Calculated properties

- TaMoW2 (F-43m), on the lattice of TaNbW2: DFT (PBEsol) minimum optical phonon frequency ω_min at the Γ point (imaginary modes negative) 163.3 1/cm
- WMoP2Br2 (P-6m2, hexagonal): vdW-DF-cx electronic density of states near the Fermi level (within about 0.2 eV) 0.990 states/eV per atom
- ordered Ge0.25Si0.75 (Pmm2, orthorhombic), under 4 GPa: DFT (PBE) hole effective mass m_h* harmonically averaged over directions 0.197 m0
- BiSb (P2/m, monoclinic), +3% shear deformation between [001] and [010]: DFT (PBEsol) E_strained − E_unstrained 1.396 meV/atom, shear stress σ_s 0.460 GPa
- Cr3Os (Pm-3n): PBEsol+SOC electronic density of states near the Fermi level (within about 0.2 eV) 1.393 states/eV per atom
- Hf2ZrTiN4 (P2/m), -2% biaxial strain in the (100) plane: DFT (PBEsol) maximum first-shell Zr–neighbour separation r_max 2.232 Å, relative change in the (100) interplanar spacing 1.685 %
- ZrCrSb2 (P-3m1, trigonal): DFT (PBE) (remark: not the ground state) net magnetic moment μ 0.72 Bohr magnetons per atom
- In2Al4As4BiP (P3m1, trigonal): SevenNet-l3i5 (machine-learned potential) volume per atom 26.6 A^3/atom
- ordered Cd0.5Zn0.5Te (P-4m2, tetragonal): DFT (LDA) calculated direct band gap 0.892 eV
- ordered Si0.5Ge0.25Sn0.25 (R3m, rhombohedral): RPBE electronic density of states near the Fermi level (within about 0.2 eV) 0.045 states/eV per atom
- Eu2Os3B5 (C2, monoclinic): PBE+U volume per atom 14.6 A^3/atom; vs experiment: volume = 14.34 Å³/atom (diffraction)
- HfZrIrP (Pm, monoclinic): DFT (LDA) electronic density of states near the Fermi level (within about 0.2 eV) 0.642 states/eV per atom
- TiSi3O8 (C2/m, monoclinic), same cell size and shape as GeSi3O8: DFT (r2SCAN) (remark: doubtful) CBM effective mass 2.36 m0
- Li2PtF6 (P42/mnm), +3% biaxial strain in the (001) plane, other dimensions held: DFT (PBEsol) (remark: without LO-TO splitting) highest phonon wavenumber at q = 0 (without LO–TO splitting) 614 1/cm
- HfZrSe3Te (P3m1), -1% biaxial strain in the (0001) plane: r²SCAN+D3(BJ) volume per atom 26.2 A^3/atom
- YSc4N5 (I4/m, tetragonal), +2% equibiaxial strain in (110): DFT (PBEsol) minimum optical phonon frequency ω_min at the Γ point (imaginary modes negative) 130.5 1/cm
- LiYCu4 (F-43m, cubic), uniaxial [110] strain of -0.75%: DFT (LDA) volume per atom 13.9 A^3/atom
- Ti2NbN3 (P-3m1, trigonal), uniaxial [0001] strain of -0.75%: BLYP calculated E_g 0.00 eV
- wurtzite GaN, uniaxial [11-20] strain of -1%: DFT (PBE) volume per atom 11.7 A^3/atom; vs experiment: unstrained GaN (P63mc): volume = 11.52 Å³/atom (diffraction)
- CaCdZn (Ima2, orthorhombic): r²SCAN+D3(BJ) electronic density of states near the Fermi level (within about 0.2 eV) 0.508 states/eV per atom
- GdInGa2O6 (Cm): DFT (PBE) formation enthalpy -2.08 eV atom⁻¹
- VO2 (P42nm, tetragonal): rSCAN (remark: not the ground state) net magnetic moment μ 0.00 Bohr magnetons per atom
- Cs4ZnHgCl8 (Pm, monoclinic): HSE06@PBE calculated direct band gap 4.463 eV
- NiPSe3 (R3), +1.5% biaxial strain in the (0001) plane, other dimensions held: TASK highest spin magnetic moment among all atomic sites 1.406 μB